Calculated properties

| crystal | space group | case | method | remark | result | measured |
|---|---|---|---|---|---|---|
| black P | Cmce | - | LDA | without LO-TO splitting | maximum zone-center phonon frequency (no LO-TO splitting) 456 1/cm | highest zone-centre phonon 467 cm⁻¹ (orthorhombic A17 black phosphorus, Raman) |
| VCdI4 | C2/m | - | r2SCAN+D3(BJ) | - | mean atomic volume 34 Å³ per atom | - |
| Fe2CoGe | P4/mmm | +1% biaxial strain parallel to (100) | LDA (VWN) | - | magnetic moment 1.3 μB/atom | unstrained Fe2CoGe (F-43m): saturation moment per atom 1.35 μB (polycrystal, 5 K, SQUID magnetometry at 5 T) |
| CsK2P | Fm-3m | - | r2SCAN+D3(BJ) | - | conduction-band effective mass 0.39 m_0 | - |